First-principles data

Q: What does PBE+D3(BJ) give for HfSnSe3Te (Cm) (+1% biaxial strain in the (100) plane)?
A: The atomic volume is 27.0 A^3/atom.

Task: estimate the DFT-r2SCAN result for cubic perovskite sodium tantalate.
Answer: atomic volume 12.3 A^3/atom
In experiments on it, the volume is 12.15 Å³/atom (diffraction).

Task: estimate the DFT-r2SCAN result for monoclinic Na$_{2}$CO$_{3}$ (sodium carbonate) (C2/m, no. 12).
Answer: atomic volume 11.2 A^3/atom
Experimentally, Na2CO3 (C2/m) has a volume of 11.52 Å³/atom (diffraction).

Q: What does MACE-MPA-0 (machine-learned potential) give for hexagonal CaZn$_{2}$ (P6/mmm, no. 191) (+1% isotropic strain within the (0001) plane)?
A: The atomic volume is 22.3 A^3/atom.